Simulation summary

BEEF-vdW predicts that the (10-11) surface of Sc2Hf3N4 in P-3m1 (10.8 Å film) (remark: doubtful: it includes the strain energy of another functional's geometry) has a surface energy per unit area of 2.23 J/m^2. PBEsol+SOC predicts that a neutral Ti vacancy in Zn2TiO4 in Fd-3m (28-atom cell) has a total magnetization of the cell of 3.998 μB, a largest on-site spin moment of 0.588 μB and a maximum absolute site-resolved orbital moment m_orb of 0.014 μB. r2SCAN gives Ag3AuSn4 in Cmce a heat of formation of 0.03 eV atom⁻¹. PBEsol predicts that a (101̄0)-oriented Sc₃Pd₂Ni surface in P3̄m1 (7.9 Å film) has a density of states within about 0.2 eV of the Fermi energy of 0.870 states/eV per atom. optPBE-vdW gives Mn4Al4Si3Ge in I4mm a density of states within about 0.4 eV of the Fermi energy of 0.526 states/eV per atom, a spin polarization ratio near the Fermi energy of -44.14 % and a largest on-site spin moment of 1.593 μB. HSE06 gives a (100)-oriented ScZrTiAl surface in P4/nmm (4.2 Å film) a density of states within about 0.2 eV of the Fermi energy of 0.911 states/eV per atom. PBEsol predicts that a (101̄0)-oriented Ba₃FeSb₂O₆ surface in P3̄m1 (15.0 Å film) (remark: not the ground state) has a magnetic moment of 0.35 Bohr magnetons per atom. LDA gives the (100) surface of Hf6MoAl in I4/mmm (11.3 Å film) a work function Φ of 3.79 eV. EV93 predicts that the point defect V_Mg[0] in Mg₂BiO₄ in I4₁/amd (28-atom cell) has a density of states within about 0.4 eV of the Fermi energy of 0.182 states/eV per atom. r2SCAN gives the point defect Cu_Te[0] in Cu₃VSe₂Te₂ in Cmm2 (32-atom cell) an average outward movement of the atoms coordinating the defect site of 0.004 Å and a maximum atomic displacement in the host lattice of 0.085 Å. LDA+U gives the point defect As_O (site 1 of 3) in BaTiV₂O₈ in C2/m (1 in 32) a total magnetization of the cell of 0.998 μB and a largest on-site spin moment of 0.265 μB. BEEF-vdW predicts that the point defect Seᵢ[0] in ordered MgPbSe₁.₅Te₀.₅ in P1 (32-atom cell, from the pure elements) (remark: doubtful: it includes the strain energy of another functional's geometry) has a defect formation enthalpy ΔH_f of 0.37 eV. r2SCAN predicts that the point defect Cr_Ge in stannite Cu₂ZnGeS₄ (1 in 5) has a total magnetization of the cell of 2 μB and a largest on-site spin moment of 2.357 μB. In experiments on bulk ScNiSb (F-43m), the band gap is 0.38 eV (Arrhenius fit of resistivity). HSE06 predicts that a (110)-oriented half-Heusler ScNiSb surface in F4̄3m (12.8 Å film) has a calculated band gap E_g of 0.47 eV. In experiments on PuBi (Fm-3m), the ordered moment is 0.5 μB (for Pu). WC predicts that PuBi in Fm3̄m (remark: not the ground state) has a density of states within about 0.2 eV of the Fermi energy of 4.748 states/eV per atom, a ⟨v_F⟩ of 0.674 10⁵ m/s, a spin polarization ratio near the Fermi energy of 94.85 % and a largest on-site spin moment of 4.942 μB. HSE06 gives the point defect P_S[0] (next to 2 Cu and 2 Pt) in PtCuPS₂ in Cmc2₁ (30-atom cell) a calculated largest gap near E_F of 0.554 eV and a calculated HOMO-LUMO gap of 0.000 eV.